Computed values

## Mg3Zn3S4Se2 (P4mm)
r²SCAN results
atomic volume: 17.9 Å³/atom

## zinc-blende ZnTe, +1% [111] uniaxial strain
r²SCAN results
remark: without LO-TO splitting
highest Γ-point phonon frequency: 175 cm-1
measured: unstrained ZnTe (zinc blende, F-43m): highest zone-centre phonon = 177 cm⁻¹ (single crystal, 300 K, off-resonance Raman)

## barium lanthanum niobium oxide Ba2LaNbO6 (I4/m)
HSE06 results
atomic volume: 16.0 Å³/atom
measured: Ba2LaNbO6 (C2/m): volume = 15.61 Å³/atom (300 K, diffraction)

## RhPSe (P213)
HISS results
atomic volume: 16.1 Å³/atom

## Ga3P3Te4Se2 (P-1)
PBEsol results
lowest zone-center optical phonon frequency (negative if imaginary): -123.9 cm-1

## TaMoW8 (P-1)
PBEsol results
D(E) averaged from about 0.2 eV below to about 0.2 eV above E_F: 0.402 states/eV per atom
arithmetic mean of the Voigt and Reuss shear moduli: 148.5 GPa
polycrystalline Young's modulus (Hill): 383.7 GPa
VRH Poisson's ratio: 0.292
v_L (polycrystal): 5.249 km s⁻¹
transverse sound velocity v_t of the polycrystalline aggregate: 2.844 km s⁻¹

## Ga2S2Se (I41md)
r²SCAN results
atomic volume: 25.0 Å³/atom

## MgIn2GeN4 (I-42m)
PBEsol results
ΔH_f: -0.34 eV per atom

## gold zinc tin telluride Au2ZnSnTe4 (I-42m), using the Ag2ZnSnTe4 cell parameters
optB88-vdW results
D(E) averaged from about 0.2 eV below to about 0.2 eV above E_F: 0.206 states/eV per atom

## Ba4BiP3O10 (P1)
r²SCAN results
compression modulus: 54 GPa

## Ba2Sr2P2O (I4/mmm)
PBEsol results
compression modulus: 51 GPa

## nickel iron zinc nitride NiFe2ZnN (P4/mmm)
PBEsol results
transverse sound velocity v_t of the polycrystalline aggregate: 3.481 km s⁻¹
θ_D^el: 531.0 K

## intermetallic Pd7Co (Fm-3m)
HSE06 results
lowest zone-center optical phonon frequency (negative if imaginary): 86.29 cm-1

## indium aluminum selenide InAlSe3 (R3c)
PET-OMAD-S (machine-learned potential) results
elastic constant C44: 22.60 GPa
VRH Poisson's ratio: 0.326
v_L (polycrystal): 4.372 km s⁻¹
transverse sound velocity v_t of the polycrystalline aggregate: 2.222 km s⁻¹
θ_D^el: 262.0 K

## manganese gallium oxide MnGa2O4 (I-4)
HSE06 results
calculated bandgap: 2.74 eV

## scandium lutetium aluminum oxide ScLu2AlO6 (C2/m)
HSE06 results
calculated bandgap: 5.53 eV

## WSTe (R3m), under 3 GPa
RS-DDH results
calculated E_g^dir: 1.835 eV

## Co4In3Ge (Pmmm)
r2SCAN+rVV10 results
D(E) averaged from about 0.4 eV below to about 0.4 eV above E_F: 0.544 states/eV per atom
electron spin polarization in an energy window around E_F: -24.90 %
maximum spin magnetic moment on a single atom: 1.042 Bohr magnetons

## Mg4PtCu (I422)
HSE06 results
compression modulus: 67 GPa

## intermetallic CuAg (I41/amd)
HSE06 results
atomic volume: 15.0 Å³/atom

## TiTaNbAl (F-43m)
PET-OMAD-S (machine-learned potential) results
arithmetic mean of the Voigt and Reuss shear moduli: 35.75 GPa
polycrystalline Young's modulus (Hill): 99.11 GPa
elastic constant C11: 161.0 GPa
elastic constant C12: 137.7 GPa
elastic constant C44: 72.29 GPa
VRH Poisson's ratio: 0.386

## Cd2Sn2P3Sb (C2), under biaxial strain of +3% in the (010) plane
HISS results
calculated E_g^dir: 0.935 eV
energy difference ΔE with respect to the unstrained lattice: 12.95 meV/atom
mean in-plane normal stress in the tension-positive convention: 2.481 GPa

## Zr6C2N (P-31m)
PBEsol results
remark: without LO-TO splitting
highest Γ-point phonon frequency: 583 cm-1

## TaSi5C6 (P3m1)
LDA results
atomic volume: 10.8 Å³/atom